Calculations on a sheet of SnMoS2Se2 (Pm) (1 layer) with PET-OMAD-S (machine-learned potential) (remark: doubtful: it includes the strain energy of another functional's geometry) yield an E_f of -0.31 eV/atom.

Calculations on barium copper gallium phosphide (BaCuGaP2) (I-4m2, #119) with DFT-PBE yield an E_f of -0.60 eV/atom.

With DFT-PBEsol, we obtain for TaReSi4 (C2/m) (remark: doubtful: it includes the strain energy of another functional's geometry) an E_f of -0.48 eV/atom.

With PBE+D2, we obtain for an ultrathin sheet of PbO-type FeTe (thickness 1 layer) (remark: doubtful: it includes the strain energy of another functional's geometry) an E_f of 0.12 eV/atom.

Calculations on Cd2P3I (C2/c) with DFT-PBEsol yield an E_f of -0.28 eV/atom.

With rev-vdW-DF2, we obtain for MnPSe3 (R-3) (remark: not the ground state) an E_f of -0.20 eV/atom.

Calculations on an ultrathin sheet of PtS2Se2Sn (P2/m, #10) (thickness 1 layer) with r2SCAN+D3(BJ) yield an E_f of -0.43 eV/atom.

Calculations on yttrium scandium aluminum oxide (YSc2AlO6) (R3, #146) with MACE-MPA-0+D3(BJ) (machine-learned potential) yield an E_f of -3.56 eV/atom.

With SevenNet-l3i5 (machine-learned potential), we obtain for hafnium zirconium titanium chloride (Hf2ZrTiCl12) (P-31m, #162) (remark: doubtful: it includes the strain energy of another functional's geometry) an E_f of -1.75 eV/atom.

Calculations on Bi2GeTe4 (R3m, #160) with rev-vdW-DF2 yield an E_f of -0.17 eV/atom. In the lab, Bi2GeTe4 (R-3m) shows a formation enthalpy of -114 kJ/mol.

Calculations on HfZrS2Se2 (Cm) with optB88-vdW yield an E_f of -1.61 eV/atom.

Calculations on ordered Bi2Se2.5S0.5 (Pm, #6) with PBE+D3(BJ) yield an E_f of -0.41 eV/atom.

Calculations on an ultrathin sheet of HfPt2SSe5 (Cm, #8) (thickness 1 layer) with DFT (LDA) (remark: doubtful: it includes the strain energy of another functional's geometry) yield an E_f of -0.65 eV/atom.

Calculations on Al2As2GaP (P1, #1) with PET-MAD-S 1.6 (machine-learned potential) yield an E_f of -0.59 eV/atom.

Calculations on BiS3Sb (R3m, #160) with r2SCAN+rVV10 (remark: doubtful: it includes the strain energy of another functional's geometry) yield an E_f of -0.38 eV/atom.

With DFT-PBEsol, we obtain for demicheleite-(I) (BiIS) an E_f of -0.55 eV/atom. Measurements on it find a formation enthalpy of -121.7 kJ/mol (powder, 298 K, EMF of concentration cells).

Calculations on HfO6PbRuSr (Pmmm, #47) with MACE-MPA-0 (machine-learned potential) yield an E_f of -2.29 eV/atom.

Calculations on an ultrathin sheet of Bi2GeSb2SnTe8 with DFT-PBEsol (remark: doubtful: it includes the strain energy of another functional's geometry) yield an E_f of -0.13 eV/atom.

With DFT (LDA), we obtain for strontium titanium tin oxide (Sr2TiSnO6) (P4/mmm, #123) (remark: doubtful: it includes the strain energy of another functional's geometry) an E_f of -3.04 eV/atom.

With DFT-PBE, we obtain for O6PbSnSrTi (R3m, #160) an E_f of -2.25 eV/atom.

With PET-OMAD-S (machine-learned potential), we obtain for ordered Sc0.8In0.2N (I4/m, #87) an E_f of -1.62 eV/atom.

Calculations on Ge4Si5Sn3 (P31m, #157) with DFT-PBEsol yield an E_f of 0.12 eV/atom.

Calculations on an ultrathin sheet of PtS3Se3Sn2 (Cm, #8) (thickness 1 layer) with r2SCAN+rVV10 yield an E_f of -0.44 eV/atom.

Calculations on In3AlGa2N6 (Cm) with DFT-PBEsol yield an E_f of -0.35 eV/atom.